Q: What does r2SCAN meta-GGA give for the (100) HfCuKSe₃ surface (space group No. 62)?
A: The ionization energy is 2.38 eV.

Task: estimate the r2SCAN+U result for a (110)-oriented surface of copper(II) metaarsenite (CuAs₂O₄) (space group No. 135).
Answer: ionization energy 6.35 eV

Task: estimate the r2SCAN meta-GGA result for a (111)-oriented surface of lanthanum yttrium sulfide (LaYS₃) (space group No. 73).
Answer: ionization energy 5.89 eV

Task: estimate the r2SCAN+rVV10 result for the (001) LaSr₄AsSe₄ surface (space group No. 87).
Answer: ionization energy 4.02 eV

Task: estimate the r2SCAN+rVV10 result for the (100) ZrHf₂O₅S surface (space group No. 14).
Answer: ionization energy 7.29 eV

Q: What does r2SCAN+rVV10 give for the (100) CdAg₂GeS₄ surface (space group No. 33)?
A: The ionization energy is 5.95 eV.

Q: What does r2SCAN meta-GGA give for the (111) surface of Lu2Hf2O7 (space group C2/m)?
A: The ionization energy is 6.35 eV.

Q: What does r2SCAN meta-GGA give for the (001) TaBaRbO₄ surface (space group No. 129)?
A: The ionization energy is 3.73 eV.

Q: What does r2SCAN meta-GGA give for the (100) ReO3-type uranium trioxide surface?
A: The ionization energy is 7.10 eV.

Task: estimate the r2SCAN meta-GGA result for the (110) surface of AgCdIn2V3O12 (space group C2/c).
Answer: ionization energy 6.55 eV

Task: estimate the r2SCAN+rVV10 result for a (001)-oriented surface of indium(I) tetrafluoroborate (InBF₄) (space group No. 62).
Answer: ionization energy 6.87 eV

Experimentally, TiO2 (P42/mnm) has an ionisation energy of 7.36 eV (single crystal, (001) face, photoelectron spectroscopy).
Q: What does r2SCAN meta-GGA give for the (001) surface of TiO2 (space group C2/m)?
A: The ionization energy is 6.91 eV.